DFT results

[optB86b-vdW] CuInTe2 [I-42d]: atomic volume = 30.6 Å³/atom; vs experiment: volume 29.33 Å³/atom (diffraction)
[PBE] B1 lithium chloride: E_form = -1.85 eV atom⁻¹; vs experiment: formation enthalpy -409 kJ/mol (298 K, thermochemical tables)
[LDA] CaCu5-type LaNi5 [P6/mmm]: cell parameter a = 4.866 Å, lattice parameter c = 3.865 Å; vs experiment: a = 5.016 Å (295 K, neutron powder diffraction)
[optB88-vdW] tetragonal Cl₃CsIn [#87]: E_form = -1.72 eV atom⁻¹